First-principles data

* Li2AgSb (Cmcm), (100) surface, 12.1 Å film: PBE+D3(BJ) (remark: doubtful: it includes the strain energy of another functional's geometry) surface formation energy 0.72 J/m2
* w-indium mononitride, neutral interstitial N, 36-atom cell: r²SCAN (remark: doubtful: the moment doesn't fit the electron count, so bands are partly filled on this k-mesh) calculated HOMO-LUMO energy gap ΔE_HL 0.000 eV
* cubic KSF: PBE0@PBE calculated energy gap 10.59 eV; vs experiment: optical gap = 9.6 eV (powder, 7.3 K, exciton peak in synchrotron VUV luminescence excitation spectrum)
* Ti3CN2 (C2/c), (010) surface, 13.5 Å film: PBEsol near-Fermi-level density of states (DOS, window half-width ≈ 0.2 eV) 0.358 states/eV per atom
* InAlNAs (P3m1): LAK (remark: doubtful: it includes the strain energy of another functional's geometry) formation energy referenced to the P3m1 phases of Al2NAs and In2NAs -122.0 meV atom⁻¹
* Zr4Hf2CN5 (P3m1), neutral N monovacancy (site 5 of 5), 36-atom cell: PBE near-Fermi-level density of states (DOS, window half-width ≈ 0.4 eV) 0.277 states/eV per atom
* AlGa2N3 (P3m1), Sn at the Al position (site 2 of 2), 25% Sn: HSE06 (remark: doubtful) net spin magnetic moment per cell 0.125 μB, maximum local spin moment 0.037 μB
* AlGe2TaO8 (I-4m2): PBE (remark: doubtful: it includes the strain energy of another functional's geometry) ΔE_f -2.11 eV per atom
* marcasite-type iron diselenide, Ir at the Fe position, 1 in 8: PBEsol (remark: doubtful) net spin magnetic moment per cell 0.997 μB, maximum local spin moment 0.194 μB
* tellurium-I, (10-11) surface plane, 14.8 Å film: PBE vacuum work function 4.44 eV; vs experiment: Te (P3121): work function = 4.73 eV (approximate, photoelectric threshold)
* TiHfSi4 (F222), (110) surface plane, 4.2 Å film: PBEsol surface formation energy 2.12 J/m2
* Mo2Ta (Fmmm), (100) surface plane, 6.3 Å film: r2SCAN+SOC (remark: doubtful: it includes the strain energy of another functional's geometry) surface formation energy 3.59 J/m2
* NiMnF4 (Cmmm), Ga at the Ni position, 1 in 4: LDA (remark: doubtful: it includes the strain energy of another functional's geometry) substitution energy -1.41 eV
* Nb3Ta (Fm-3m): LDA near-Fermi-level density of states (DOS, window half-width ≈ 0.2 eV) 1.518 states/eV per atom, mean Fermi speed 5.207 10⁵ m/s
* NbTiO4 (P-421m): HSE06 magnetic moment 0.17 μB per atom
* Co3Fe5 (Im-3m), neutral Co monovacancy, 32-atom cell: LDA near-Fermi-level density of states (DOS, window half-width ≈ 0.4 eV) 0.889 states/eV per atom, electron spin polarization in an energy window around E_F -37.65 %, net spin magnetic moment per cell 69.31 μB, maximum local spin moment 2.578 μB